First-principles data

compound  space group  theory  remark  static dielectric constant ε<sub>0</sub>  expt.
zircon-type HoVO<sub>4</sub>  -  r2SCAN meta-GGA  -  11.1  static permittivity = 13.3 (polycrystal, microwave dielectric measurement)
Sr2SnMoO6  P21/c  r2SCAN+U and HSE06  -  18.6  -
BaMn(SO<sub>4</sub>)<sub>2</sub>  R-3  r2SCAN+U and HSE06  -  8.2  -
Ca<sub>4</sub>Zn<sub>3</sub>F<sub>14</sub>  P-62m  r2SCAN meta-GGA  has imaginary modes  14.2  -
La<sub>3</sub>CuSiSe<sub>7</sub>  P6<sub>3</sub>  r2SCAN and r2SCAN+rVV10  -  14.9  -
BiAlTe3  P21/m  r2SCAN and r2SCAN+rVV10  -  24.3  -
hexagonal Gd2O3  P-3m1  DFT (PBEsol)  -  22.5  Gd2O3 (Ia-3): static permittivity = 11.4 (polycrystal, 298 K)
AgMg<sub>2</sub>InS<sub>4</sub>  Cm  r2SCAN meta-GGA  -  8.2  -
trigonal Te  P3121  r2SCAN and r2SCAN+rVV10  -  43.3  static permittivity = 39.5 (trigonal)
BaGe<sub>2</sub>  Pnma  r2SCAN meta-GGA  -  18.7  -
CrSbF<sub>4</sub>  Pmn2<sub>1</sub>  r2SCAN+U and HSE06  -  8.9  -
Ruddlesden-Popper Rb<sub>2</sub>CdCl<sub>4</sub>  -  r2SCAN and r2SCAN+rVV10  -  9.0  -
MgCoFe<sub>4</sub>O<sub>8</sub>  R3m  r2SCAN+U and HSE06  -  14.4  -
Mg2VO3(PO4)  Cm  r2SCAN meta-GGA  -  9.9  -
ordered MoTe<sub>0.5</sub>S<sub>1.5</sub>  P3m1  r2SCAN and r2SCAN+rVV10  -  14.1  -
beta-Co<sub>2</sub>SiO<sub>4</sub>  -  r2SCAN+U and HSE06  -  8.8  -
PtGeS  Pca21  r2SCAN meta-GGA  -  20.7  -
Ag<sub>2</sub>HgGeTe<sub>2</sub>S<sub>2</sub>  C2  r2SCAN and r2SCAN+rVV10  -  16.0  -
Cu2MnGeS4  I-42m  r2SCAN and HSE06  -  8.7  -
CsIO<sub>3</sub>  Pmn2<sub>1</sub>  r2SCAN meta-GGA  -  6.5  -
ordered SnSe<sub>0.75</sub>S<sub>0.25</sub>  Pm  r2SCAN and r2SCAN+rVV10  -  30.1  -
Cs2SnF6  P-3m1  r2SCAN meta-GGA  -  6.3  -
P2S7  P-1  r2SCAN and r2SCAN+rVV10  -  6.1  -
Ba2CaC6O6N6  R-3  r2SCAN meta-GGA  -  8.2  -